1. Hf2SnS5O, sheet: DFT-PBE mean electron mass 0.39 electron masses
2. lead tin cadmium sulfide (Pb2SnCd2S5) (R3m), (11-20) facet, slab thickness = 6.0 Å: DFT (LDA) ionization potential 4.90 eV
3. YSc3AlN5 (Cm), Mn substituting for Sc (site 3 of 3), 1 in 9: DFT-r2SCAN net spin moment of the cell 4 μB, largest spin moment on one atom 3.381 μB
4. lanthanum iridium silicide (LaIrSi3) (I4mm), aluminum replacing silicon (AlSi) (5-fold site), x_Al = 16.7%: DFT-r2SCAN density of states within about 0.4 eV of the Fermi level 0.300 states/eV per atom
5. BaPbH6 (R-3m), (11-20) surface, 10.9 Å film: DFT-PBEsol surface energy 0.25 J/m²
6. CdMgSTe (P3m1), (11-20) surface, 4.3 Å film: PBE+D3 ionization potential 5.94 eV
7. intermetallic SrScIr4 (F-43m), neutral iridium-on-scandium antisite defect (IrSc), pure-element reservoirs, 24-atom supercell: SevenNet-0 (machine-learned potential) defect formation energy 3.52 eV
8. intermetallic Ga2Ta3 (P4/mbm): DFT-PBEsol volume 16.2 Å³ per atom
9. hafnium oxide (P42/nmc), neutral hafnium vacancy (VHf), in-plane strain: +2.25% biaxial, plane: (001), cell size: 24 atoms, μ_Hf at the Hf-rich limit: DFT-PBE (remark: doubtful: it includes the strain energy of another functional's geometry) defect formation energy 15.79 eV
10. pyrite-type rhodium ditelluride, neutral rhodium-on-tellurium antisite defect (RhTe), supercell of 24 atoms: DFT (LDA) density of states within about 0.4 eV of the Fermi level 0.647 states/eV per atom
11. Si6Ge3CSn2 (P1), neutral C-on-Si antisite (site 5 of 6), 36-atom cell, from the pure elements: MACE-MPA-0 (machine-learned potential) defect formation energy 2.13 eV
12. nickel monosilicide (010) (Pmmn), slab thickness = 13.1 Å: DFT-PBEsol surface energy 1.92 J/m²
13. scandium indium nitride (ScInN2) (R-3m), neutral nitrogen vacancy (VN), 28-atom supercell under +1.6% (0001) biaxial strain ({111} of the parent cubic lattice): DFT-PBE calculated widest gap near the Fermi level 1.516 eV, calculated gap between filled and empty levels 0.000 eV
14. L12 PtFe3 (111), slab thickness = 6.4 Å: DFT-PBEsol work function 4.99 eV
15. hafnium titanium tungsten oxide (HfTiW2O8) (P1): DFT-PBEsol volume 10.4 Å³ per atom
16. magnesium cadmium zinc oxide (Mg2CdZnO4) (P4/mmm), neutral oxygen vacancy (VO) (next to 2 Cd and 4 Mg), pure-element reservoirs, 32-atom supercell: SevenNet-0 (machine-learned potential) defect formation energy 4.67 eV
17. LiH2OCl (Cmcm): DFT-PBEsol calculated band gap 5.50 eV
18. beryllium lanthanum yttrium oxide (Be2LaYO5) (Cc): revTPSS (remark: doubtful: it includes the strain energy of another functional's geometry) energy of formation -3.15 eV per atom
19. HgCd3S2Se2 (010) (Cm), slab thickness = 4.3 Å: DFT-PBE surface energy 0.19 J/m²
20. thortveitite-type Cd2As2O7 (C2/m): MACE-MPA-0+D3(BJ) (machine-learned potential) volume 14.2 Å³ per atom [experiment: volume 13.55 Å³/atom (293 K, diffraction)]
21. In2NSb (11-20) (R3m), slab thickness = 7.8 Å: PET-OMAD-S (machine-learned potential) surface energy 0.20 J/m²
22. intermetallic RuPt (P4/mmm), palladium replacing platinum (PdPt), 12.5% Pd doping, -1.6% biaxial strain in the (001) plane: DFT (LDA) density of states within about 0.4 eV of the Fermi level 1.285 states/eV per atom
23. strontium chloride (010) (Pnnm), slab thickness = 16.6 Å: DFT-PBEsol electron affinity 2.53 eV
24. HfSn3O8 (Cmmm), neutral Hf-on-Sn antisite (site 2 of 2), 24-atom cell: DFT-PBE mean outward shift of the defect site's first shell of neighbours -0.002 Å, largest shift of a host atom 0.012 Å